Calculations on AgTaF6 in Ia-3 with HSE06 yield a calculated minimum vertical gap between the valence and conduction bands of 5.57 eV.

Calculations on LiSr2Nd6Al3O16 in P4/mmm with r2SCAN (remark: 4f levels left out) yield a calculated minimum vertical gap between the valence and conduction bands of 2.99 eV.

With r2SCAN, we obtain for Cu4Si5O12 in P-421c a calculated minimum vertical gap between the valence and conduction bands of 2.31 eV.

With HSE06, we obtain for Pt4Sn4Te3S in R3 a calculated minimum vertical gap between the valence and conduction bands of 0.69 eV.

With HSE06, we obtain for LaReO4(CO3) in Pca21 a calculated minimum vertical gap between the valence and conduction bands of 4.84 eV.

With HSE06, we obtain for Ca5La6PdGa18O6S36 in P1 a calculated minimum vertical gap between the valence and conduction bands of 2.46 eV, a calculated band gap with SOC of 2.45 eV, a density of 3.82 g/cm³ and a formation energy with respect to competing phases of 12 meV atom⁻¹.

With r2SCAN, we obtain for inverse spinel CuFe2O4 in Imma a calculated minimum vertical gap between the valence and conduction bands of 0.62 eV.

With HSE06, we obtain for SrCu2TiS4 in P3121 a calculated minimum vertical gap between the valence and conduction bands of 2.32 eV, a calculated band gap with SOC of 2.25 eV, a density of 3.80 g/cm³ and a formation energy with respect to competing phases of 25 meV atom⁻¹.

With HSE06, we obtain for GaAs3O9 in Cc a calculated minimum vertical gap between the valence and conduction bands of 4.62 eV and a calculated band gap with SOC of 4.62 eV.

Calculations on Li2SnTeO6 in R3 with HSE06 yield a calculated minimum vertical gap between the valence and conduction bands of 3.92 eV and a calculated band gap with SOC of 3.81 eV. When Li2SnTeO6 (Pnn2) is measured, the band gap is 4.0 eV.

With HSE06, we obtain for Ga2Ti2Sn2O9 in Pbam a calculated minimum vertical gap between the valence and conduction bands of 2.27 eV and a calculated band gap with SOC of 2.16 eV.

With HSE06, we obtain for Ba3Ga2O6 in I4/mmm a calculated minimum vertical gap between the valence and conduction bands of 2.94 eV and a calculated band gap with SOC of 2.42 eV.

Calculations on AgInSi2As4 in I-4 with HSE06 yield a calculated minimum vertical gap between the valence and conduction bands of 0.90 eV.

Calculations on LiZnScO3 in Pnma with HSE06 yield a calculated minimum vertical gap between the valence and conduction bands of 4.97 eV.

With HSEsol, we obtain for K2PbI4 in Pbam a calculated minimum vertical gap between the valence and conduction bands of 3.64 eV and a density of 4.04 g/cm³.

With HSE06, we obtain for Ra2CdO3 in Cmc21 a calculated minimum vertical gap between the valence and conduction bands of 2.20 eV and a calculated band gap with SOC of 2.15 eV.

Calculations on MgSi16As20 in C2/m with HSE06 yield a calculated minimum vertical gap between the valence and conduction bands of 1.04 eV.

Calculations on Mg9Sb2AsN3 in P-3m1 with HSE06 yield a calculated minimum vertical gap between the valence and conduction bands of 1.78 eV.

With HSE06, we obtain for SiSeS in P21/c a calculated minimum vertical gap between the valence and conduction bands of 3.57 eV and a calculated band gap with SOC of 3.51 eV.

With HSE06, we obtain for CaHfO3 in R3c a calculated minimum vertical gap between the valence and conduction bands of 6.41 eV and a calculated band gap with SOC of 6.34 eV.

Calculations on Cd3AsI2Br in Pm with HSE06 yield a calculated minimum vertical gap between the valence and conduction bands of 1.86 eV and a calculated band gap with SOC of 1.79 eV.

With HSE06, we obtain for CaC2-type BaC2 a calculated minimum vertical gap between the valence and conduction bands of 3.47 eV.

Calculations on MgIn2Se4 in I-4 with HSE06 yield a calculated minimum vertical gap between the valence and conduction bands of 2.30 eV.

With HSE06, we obtain for CuSbF6 in R-3 a calculated minimum vertical gap between the valence and conduction bands of 0.74 eV.

With HSE06, we obtain for Cu2InBS4 in I-4 a calculated minimum vertical gap between the valence and conduction bands of 2.48 eV and a calculated band gap with SOC of 2.48 eV.

Calculations on MgF2 in Pnma with HSE06 yield a calculated minimum vertical gap between the valence and conduction bands of 9.27 eV. In the lab, MgF2 (P42/mnm) shows an optical gap of 11.8 eV (single crystal).

With r2SCAN, we obtain for Ca3Ge2 in R-3 a calculated minimum vertical gap between the valence and conduction bands of 0.45 eV.

With HSE06, we obtain for MgCd2Se3 in Imm2 a calculated minimum vertical gap between the valence and conduction bands of 2.16 eV.

With HSE06, we obtain for Cu3HfO4 in C2/m a calculated minimum vertical gap between the valence and conduction bands of 2.30 eV.

With r2SCAN, we obtain for V2W4O17 in C2/m a calculated minimum vertical gap between the valence and conduction bands of 2.16 eV.

With HSE06, we obtain for Zr2N2Te in P42/nmc a calculated minimum vertical gap between the valence and conduction bands of 1.60 eV and a calculated band gap with SOC of 1.39 eV.

Calculations on Na6Ca4(O2)(SO4)6 in P1 with HSE06 yield a calculated minimum vertical gap between the valence and conduction bands of 5.16 eV.